At the MS2 level, the Si3Ge2Sn (010) surface (space group Imm2) (film thickness: 8.1 Å, termination: H) shows an electron affinity (EA) of 3.46 eV.
At the rev-vdW-DF2 level, gallium incorporated on the silicon sublattice (Ga_Si) (next to 1 Ge, 4 Si and 5 W) in W3Ge2Si4 (space group C2/m) (with 25% gallium) shows an electronic density of states near the Fermi level (within about 0.4 eV) of 0.265 states/eV per atom.
At the revPBE level, ordered SrAl0.5Ga0.5SiH (space group Pm) (remark: doubtful: it includes the strain energy of another functional's geometry) shows a mixing energy relative to SrAlSiH and SrGaSiH in the P3m1 structure of 0.917 meV atom⁻¹.
According to rVV10, a 2D sheet of ordered AgBr0.25Cl0.25I0.5 (space group I4mm) (2L) (remark: doubtful) has a VBM depth below vacuum of 6.39 eV.
According to GGA-PBE, the MoP2 (010) surface (space group Cmc2_1) (film thickness 22.5 Å) has an electronic density of states near the Fermi level (within about 0.2 eV) of 0.226 states/eV per atom.
At the GGA-PBE level, the (001) surface of α-cristobalite GeO2 (space group P41212) (5.5 Å film) shows a γ_surf of 1.38 J/m2.
According to PET-OMAD-S (machine-learned potential), the PdPtSi2 (100) surface (space group Pmn2_1) (film thickness 7.1 Å) has a γ_surf of 1.63 J/m2.
According to r²SCAN, a neutral vacant phosphorus site (Va_P) (site 3 of 4) in Al2InP3 (space group Pmm2) (24-atom supercell, elemental reference states) has an E_form of 3.97 eV.
At the GGA-PBEsol level, the Al3CuHf2 (010) surface (space group Cm) (film thickness 6.4 Å) shows an electronic density of states near the Fermi level (within about 0.2 eV) of 0.712 states/eV per atom.
According to MACE-MPA-0 (machine-learned potential), TiSn2GeO8 (space group P-1) has a mixing energy relative to Sn3GeO8 and Ti3GeO8 in the C2/m structure of 11.75 meV atom⁻¹.
According to PET-OMAD-S (machine-learned potential), a 2D sheet of ordered GeSe0.5S0.5 has an enthalpy of mixing from the two-dimensional end members GeSe and GeS of the same structure type of 4.289 meV atom⁻¹.
According to HSE06@PBE, the (11-20) surface of wurtzite GaP (space group P63mc) (9.7 Å film) has a computed minimum direct energy gap of 2.555 eV. In experiments on GaP (wurtzite, P63mc), the band gap is 2.13 eV (nanostructure, 4 K).
At the HSE06@PBE level, the ordered ZnS0.5Se0.5 (11-20) surface (space group R3m) (film thickness 3.9 Å) shows a computed VBM–CBM gap of 3.70 eV.
At the GGA-PBEsol level, the MoW2Nb (010) surface (space group Cmm2) (film thickness 6.7 Å) shows an E_vac − EF of 4.77 eV.
According to GGA-PBE, the Al5NP4 (100) surface (space group Imm2) (film thickness 5.6 Å) has an electron affinity (EA) of 4.86 eV.
At the HSE06@PBE level, the LuLaO3 (11-20) surface (space group P3m1) (film thickness 3.8 Å) shows an electron affinity (EA) of 1.36 eV.
At the r²SCAN level, In3Ag2 (space group P-3m1) shows an E_f of 0.00 eV per atom.
According to GGA-PBE, a neutral Bi vacancy in half-Heusler MgCuBi (space group F-43m) (24-atom cell, from the pure elements) (remark: doubtful: it includes the strain energy of another functional's geometry) has an E_form of 2.02 eV.
At the PET-OMAD-S (machine-learned potential) level, Rh2SiGe (space group Pmc21) shows an E_f of -0.73 eV per atom.
At the r²SCAN level, the (001) surface of CoNiAl2 (space group P21) (4.6 Å film) shows an electronic density of states near the Fermi level (within about 0.2 eV) of 0.714 states/eV per atom.
According to DFT-LDA, a neutral vacant arsenic site (Va_As) in ilmenite-type LiAsO3 (space group R-3) (40-atom supercell, elemental reference states) (remark: doubtful) has an E_form of 12.60 eV.
According to r²SCAN, ordered Sn0.2Si0.1Ge0.7 (space group Cm) has a mean nearest-neighbour (NN) distance of germanium for a coordination number of 4 of 2.507 Å and a mean nearest-neighbour (NN) distance of silicon for a coordination number of 4 of 2.481 Å.
At the r2SCAN+rVV10 level, ordered Sb2Se0.5S0.5Te2 (space group Pm) shows an atomic volume of 31.0 Å³/atom.
At the r2SCAN+rVV10 level, the MnLaSi2 (001) surface (space group Cmcm) (film thickness 8.0 Å) shows a net spin moment of 0.73 μ_B/atom.
According to HSE06@PBE, the (11-20) surface of PbCdSeTe (space group R3m) (4.4 Å film) has a computed VBM–CBM gap of 2.69 eV.
According to GGA-PBEsol, ZrTiSi2 (space group P21/m) has a frequency of the lowest Γ-point optical mode (negative values denote imaginary frequencies) of 160.4 cm-1.
According to GGA-PBE, orthorhombic PdGe has an electronic density of states near the Fermi level (within about 0.4 eV) of 0.292 states/eV per atom.
According to HSE06+D3(BJ), Li2Ag2Cl3Br (space group R3m) has a computed VBM–CBM gap of 3.99 eV.
At the PET-OMat-S (machine-learned potential) level, ordered AlP0.5As0.5 (space group R3m) shows an elastic stiffness coefficient c44 of 37.73 GPa, a Poisson's ratio (Voigt–Reuss–Hill average) of 0.257, a Vickers hardness HV from an empirical formula of 6.440 GPa, a speed of sound (longitudinal, polycrystalline) of 6.603 km s⁻¹, a speed of sound (shear waves, polycrystal) of 3.774 km s⁻¹ and a Debye temperature derived from elastic moduli of 444.5 K.
According to GGA-PBE, a film with its surfaces parallel to the (0001) planes of Tl (approximately 14 Å thick, with Al on the outermost Tl sites) has an average nearest-neighbor distance of 3.166 Å, a vertical height h between the lowest and highest atoms of 10.08 Å and a distance from a substituent to the closest unsubstituted atom of the slab of 3.092 Å.
According to PBE+D3(BJ), Ag has an atomic volume of 16.9 Å³/atom. As measured, it has a volume of 16.87 Å³/atom (diffraction).
According to PET-MAD-S 1.6 (machine-learned potential), the neutral hydrogen interstitial (H_i) in TaGe2 (space group P3_212) (27-atom cell, Ta-rich growth conditions) has an E_form of 0.95 eV.